DFT results

HSE06@PBE predicts that ZnBeS2 (#156) has a computed direct gap Eg,dir of 4.485 eV.
PBE+D3 predicts that PbCsCl3 (#140) has a computed direct gap Eg,dir of 2.165 eV.
PBE gives HfZrO4 (Pmmn) (+1.6% biaxial strain in the (001) plane) a computed direct gap Eg,dir of 4.057 eV.
GFN1-xTB (tight binding) predicts that a two-dimensional crystal of Mo2W2S5Se3 (uniaxial ΔL/L0 = +2.4% along the in-plane direction orthogonal to a shortest lattice vector) has a computed direct gap Eg,dir of 1.594 eV.
HSE06 predicts that GeHf2O6 (#21) (+2% equibiaxial strain in (100), other strain components zero) has a computed direct gap Eg,dir of 5.836 eV.
HSE06 predicts that defect chalcopyrite Al2CdTe4 (+3% equibiaxial strain in (001), other strain components zero) has a computed direct gap Eg,dir of 2.498 eV.
PBE predicts that WSSe (#187) (P-6m2 site ordering, fraction of unlike pairs = 35%) has a computed direct gap Eg,dir of 0.344 eV. Measurements on WSSe (alloy, P63/mmc) find an optical gap of 1.77 eV (1 layer, micro-photoluminescence peak).
r2SCAN predicts that In7P4As3 (Cm) (-1.2% biaxial strain in the (001) plane) has a computed direct gap Eg,dir of 0.700 eV.
HSE06 predicts that Ti3Si3N8 (#174) has a computed direct gap Eg,dir of 3.328 eV.
GW (G₀W₀@LDA) gives CuAu-ordered Ga2PAs a computed direct gap Eg,dir of 1.603 eV. In the lab, GaP0.5As0.5 (alloy, F-43m) shows a smallest direct gap of 2.04 eV (polycrystal, 1e+17 carriers per cm³, 300 K, electroreflectance).
PBE0 gives AlAuTeSe (#25) (at 2 gigapascals) a computed direct gap Eg,dir of 0.297 eV.
LDA predicts that h-BN (#194) has a computed direct gap Eg,dir of 3.445 eV. When BN (hexagonal (h-BN), P63/mmc) is measured, the smallest direct gap is 6.45 eV (film, doped, 300 K, photocurrent excitation spectroscopy).
GW (G₀W₀@PBE) predicts that Cd2SSe (#156) has a computed direct gap Eg,dir of 1.537 eV.
PBE predicts that WS2 (P63/mmc) (+3.6% biaxial strain in the (0001) plane, other dimensions held) has a computed direct gap Eg,dir of 1.431 eV. As measured, WS2 (P63/mmc) has a smallest direct gap of 1.97 eV (roughly, as the A exciton's energy, at an unstated temperature, by spectroscopic ellipsometry, on exfoliated multilayer flakes).
PBE gives ZnMg5O6 (#12) (biaxial ε∥ = +2%, (001) plane) a computed direct gap Eg,dir of 3.471 eV.
PBE0@PBE predicts that CdMgSTe (#160) (biaxial ε∥ = +1%, (11-20) plane) has a computed direct gap Eg,dir of 2.016 eV.
LDA predicts that W2Se3Te (#156) (biaxial ε∥ = +0.5%, (0001) plane) has a computed direct gap Eg,dir of 1.043 eV.
LAK gives SnHfPb2O6 (#123) (at 5 gigapascals) a computed direct gap Eg,dir of 3.234 eV.
PBE+D3(BJ) predicts that AlGa2NP2 (#44) (at 20 gigapascals) has a computed direct gap Eg,dir of 0.700 eV.
PBEsol gives ScInAl2N4 (Pm) (+1.5% biaxial strain in the (100) plane, other dimensions held) a computed direct gap Eg,dir of 2.096 eV.
GLLB-SC gives PbSi9 (#82) ([110]–[001] shear strain: +5.4%) a computed direct gap Eg,dir of 1.017 eV.
HSE06 gives GeSi2 (P3m1) a computed direct gap Eg,dir of 1.601 eV.
HSE06@PBE predicts that LiGaO2 (P4/mmm) (-1.6% uniaxial strain along [001]) has a computed direct gap Eg,dir of 3.515 eV. When unstrained LiGaO2 (Pna21) is measured, the band gap is 5.6 eV (powder, optical band gap).
HSE06@PBE gives cubic BaF2 (Fm-3m) (-3% biaxial strain in the (110) plane, other dimensions held) a computed direct gap Eg,dir of 8.984 eV. Experimentally, unstrained BaF2 (fluorite, Fm-3m) has a smallest direct gap of 11.0 eV (single crystal, Γ15-Γ1 interband transition, above exciton peak, reflection spectra).